Computed values

GeBi2S2Te2 in Imm2, orthorhombic was studied in DFT (PBE), where its volume equals 34.0 Å³ per atom.
MgB2ZrO6 in R-3 was studied in DFT (PBEsol), where its volume equals 9.9 Å³ per atom.
V3MoO6 in R3 (+2.4% biaxial strain in the (0001) plane) was studied in DFT (PBEsol) (remark: doubtful: it relaxed to a cell whose proportions differ from the given one's by over 8%), where its volume equals 9.9 Å³ per atom.
Within MEAM (force field), LiMg in P-6m2, hexagonal (+1.5% biaxial strain in the (10-10) plane) (remark: doubtful) is found to have a volume of 20.6 Å³ per atom.
SiSn in P3m1, trigonal was studied in DFT (PBEsol), where its volume equals 26.9 Å³ per atom.
yttrium(III) oxide (Y2O3) in P2_1/m, monoclinic (-0.75% biaxial strain in the (010) plane) was studied in DFT (PBEsol), where its volume equals 13.3 Å³ per atom. Experiment gives unstrained Y2O3 (Ia-3) a volume of 14.91 Å³/atom (diffraction).
Within PET-OMAD-S (machine-learned potential), phenacite-type germanium(IV) nitride (+0.75% uniaxial strain along [1-100]) is found to have a volume of 12.4 Å³ per atom.
Within PBE+D3(BJ), SnZnO2 in Cm is found to have a volume of 16.3 Å³ per atom.
TiVSi2 in Immm, orthorhombic was studied in DFT (PBEsol), where its volume equals 13.4 Å³ per atom.
Within DFT (PBE), Ti3TaNb4Ru8 in P4mm, tetragonal (-0.5% biaxial strain in the (100) plane) is found to have a volume of 15.4 Å³ per atom.
YNi4B in P6/mmm was studied in DFT (PBE), where its volume equals 12.4 Å³ per atom.
Within r2SCAN meta-GGA, TaNbW2C2N2 in Pmm2 is found to have a volume of 10.7 Å³ per atom.
TiVGa5 in Pmc2_1, orthorhombic (+2% biaxial strain in the (010) plane) was studied in DFT (PBE), where its volume equals 16.6 Å³ per atom.
Within r2SCAN meta-GGA, hcp scandium in P6_3/mmc, hexagonal is found to have a volume of 24.9 Å³ per atom. As measured, it has a volume of 25.00 Å³/atom (diffraction).
Within PBE+D3(BJ), NbMoS4 in P-6m2, hexagonal (+4.5% biaxial strain in the (0001) plane) is found to have a volume of 19.4 Å³ per atom.
Within EAM (force field), FeAu7 in Im-3m, cubic is found to have a volume of 16.3 Å³ per atom.
Within MACE-MPA-0 (machine-learned potential), TiNiSi4 in R-3m, rhombohedral (+1% uniaxial strain along [11-20]) is found to have a volume of 14.8 Å³ per atom.
Within EAM (force field), Fe7Co in Im-3m, cubic is found to have a volume of 11.6 Å³ per atom.
Within PET-MAD-S 1.6+D3(BJ) (machine-learned potential), PTaF8 in Cmmm is found to have a volume of 14.6 Å³ per atom.
Within BLYP+D3(BJ), moschelite (mercury(I) iodide) (+0.75% uniaxial strain along [100]) is found to have a volume of 31.2 Å³ per atom. In experiments on unstrained HgI (I4/mmm), the volume is 35.39 Å³/atom (diffraction).
Within MACE-MPA-0 (machine-learned potential), CoMnAs2 in Pmn2_1, orthorhombic (at 4 GPa) is found to have a volume of 13.7 Å³ per atom.
MgAl in R-3m, rhombohedral (+1.5% uniaxial strain along [1-100]) was studied in PET-OMat-S (machine-learned potential), where its volume equals 19.6 Å³ per atom.
TiW2NbSi4 in Pmm2, orthorhombic (+2% uniaxial strain along [010]) was studied in BLYP (remark: doubtful: it relaxed to a cell whose proportions differ from the given one's by over 8%), where its volume equals 16.0 Å³ per atom.
Within PET-OMat-S (machine-learned potential), In2GaPAs2 in P3m1 is found to have a volume of 26.6 Å³ per atom.
delafossite ScCuO2 in R-3m (at 3 GPa) was studied in CHGNet 0.3.0 (machine-learned potential), where its volume equals 12.7 Å³ per atom. As measured, ScCuO2 (R-3m) at ambient pressure has a volume of 12.75 Å³/atom (diffraction).
Within MACE-MPA-0 (machine-learned potential), Ga2Al3P4As in R3m, rhombohedral is found to have a volume of 21.2 Å³ per atom.
CsCl-type nickel beryllide was studied in r2SCAN meta-GGA, where its volume equals 8.7 Å³ per atom.
Within PET-OMat-S (machine-learned potential), RbSr3AsSe2 in P4/mmm, tetragonal is found to have a volume of 37.7 Å³ per atom.
Within r2SCAN meta-GGA, V3Te4 in P63/m is found to have a volume of 23.5 Å³ per atom. In experiments on V3Te4 (C2/m), the volume is 22.29 Å³/atom (diffraction).
Within GFN1-xTB (tight binding), InGaN2 in P4/mmm (at 10 GPa) is found to have a volume of 11.7 Å³ per atom.
Hg2ZnSSe2 in Cm, monoclinic was studied in DFT-LDA, where its volume equals 24.7 Å³ per atom.
Within EAM (force field), Fe9Pt2Ni in P4/mmm, tetragonal (remark: doubtful: it relaxed to a cell whose proportions differ from the given one's by over 8%) is found to have a volume of 11.5 Å³ per atom.